Computed values

With r2SCAN+rVV10, we obtain for Sr6Zn3Ga2Ge2Se16 (No. 199) a formation energy per atom of -1.3 eV per atom.
With BEEF-vdW, on RPBE's structures, we obtain for the (001) facet of TaNi2Pd (No. 11) (slab: large) an adsorption energy ΔE_C calculated with the BEEF-vdW functional of 3.10 eV, an adsorption energy ΔE_O calculated with the BEEF-vdW functional of -0.97 eV and a BEEF-vdW adsorption energy of C relative to that of O of 4.07 eV.
Calculations on CaLaAlSiN4 (No. 4) with an estimate of Ce³⁺'s light (PBEsol ΔSCF and a learned potential's force constants, scaled to measurement) yield an estimated E_em (Ce³⁺, 5d→4f) of 2.83 eV.
Calculations on HfSnN2 (P21/m) with r2SCAN meta-GGA yield a V/N of 17 Å³ per atom.
With r2SCAN meta-GGA, we obtain for RbBaHf6N9 (Imm2) a calculated bandgap energy of 1.9 eV.
With HSE06 hybrid DFT, we obtain for Ba2MgGe2O7 (P-421m) (carriers: electrons) a smallest vertical energy difference, up to 5 eV, between the electron band and the next band near the conduction band edge in HSE06 of 1.86 eV.
Calculations on the (0001) facet of Y4As2Te3 (No. 164) with r2SCAN+rVV10 yield an ionization potential of 6.2 eV.
With r2SCAN meta-GGA, we obtain for AcAsS (No. 12) a V/N of 27 Å³ per atom.
With r2SCAN+rVV10, we obtain for the (110) facet of MgCd2ZnS4 (No. 82) a surface energy of 0.7 J m⁻².
Calculations on YAP (YAlO3) with HSE06 hybrid DFT yield a calculated bandgap energy of 7.3 eV.
Calculations on SiAsSe (No. 52) with HSE06+D3 yield a calculated bandgap energy of 2.7 eV.
With r2SCAN+rVV10, we obtain for the (100) facet of Pt8GaAs (No. 83) (remark: perhaps lowered by a distortion) a surface energy of 1.4 J m⁻².
Calculations on TaCr2C2As (No. 194) with r2SCAN meta-GGA yield a highest magnetic moment on any atom of 2.03 μB, a μ_0M of 0.69 T, an absolute spin polarisation at the Fermi level of 52 % and a ferromagnetic stabilization energy relative to the lowest competing magnetic order of 40 meV per magnetic atom.
With r2SCAN+U, we obtain for Ca5V3O13 (No. 147) (without spin polarization) a V/N of 14 Å³ per atom.
Calculations on Zn2NiWRe2O14 (No. 163) with r2SCAN+rVV10 yield a calculated bandgap energy of 1.6 eV.
With HSE06 hybrid DFT, we obtain for ZnGaAl2SiN5 (No. 4) a calculated smallest direct gap of 4.85 eV, a calculated band gap with SOC of 4.84 eV, a calculated density of 4.53 g/cm3 and an energy relative to the most stable decomposition products of 9 meV atom⁻¹.